compound; space group; case; method; energy of formation [eV/atom]; observed
Ag2InAlTe4; I-4; -; r²SCAN+rVV10; -0.36; -
Ge₂Te₃; P1̄; -; r²SCAN+rVV10; -0.01; -
Ho2Co15Ni2; R-3m; -; r²SCAN; -0.09; -
Sr₂CaCu₆(BO₃)₆; C2; -; r²SCAN+U; -2.18; -
Pm₃Nb₂N₆; I4/mmm; -; r²SCAN; -1.52; -
YBiTe; P4/nmm; -; r²SCAN+rVV10; -1.20; -
K₄BeAs₂; R3̄m; -; r²SCAN; -0.56; -
MgZn₄Se₅; I4̄; -; r²SCAN+rVV10; -0.94; -
Ca2Cu2Sn3; Cmcm; -; r²SCAN; -0.42; -
Sc₂SbTe; P6₃/mmc; -; r²SCAN+rVV10; -1.29; -
NaPd2In3; P6/mmm; -; r²SCAN+rVV10; -0.35; -
YBiSe₃; R3m; -; r²SCAN; -1.28; -
Pb₄As₃; R3̄m; -; optB86b-vdW; -0.01; -
SrMg₅Si₂; Immm; -; r²SCAN; -0.22; -
Mg₂ZrN₂; P3̄m1; -; r²SCAN+rVV10; -1.24; -
Y₂MgPd₃; P3̄m1; -; r²SCAN; -0.82; -
Ti₃Sn₇O₂₀; Cmmm; -; r²SCANh; -2.29; -
Sr₃Bi₂V₃O₁₄; P1̄; -; r²SCAN; -2.55; -
half-Heusler TiPdSn; -; -; r²SCAN+rVV10; -0.64; -
RbNbO(P₂O₇); P2₁/c; -; r²SCAN; -2.59; -
Sc2GaP; Cmcm; -; r²SCAN; -1.18; -
CaTh₂Bi₃; Immm; -; r²SCAN+rVV10; -0.90; -
LiMnO₂; Pmmn; -; r²SCAN+U; -2.17; formation enthalpy = -839.4 kJ/mol (powder, 300 K)
Rb2InGe4As7; P21/m; -; r²SCAN+rVV10; -0.29; -
Li₄Pd₃; I4/mmm; -; vdW-DF-cx; -0.32; -
Nd₃Cu₃Sb₄; I4̄3d; -; HSEsol; -0.97; -
CsEr2Ag3Te5; Cmcm; -; HSEsol; -1.05; -
CaAlO(BO3); Cccm; no spin; r²SCAN; -3.14; -
Ca₅V₃O₁₃; P6₃/m; -; r²SCAN; -3.02; -
NaCl-type SnTe; -; -; r²SCAN+rVV10; -0.29; formation enthalpy = -61.3 kJ/mol (298 K)
AuGaSn; P4/nmm; -; r²SCAN+rVV10; -0.11; -
BaFe₂(P₂O₇)F₂; Pmmn; -; r²SCAN+U; -2.68; -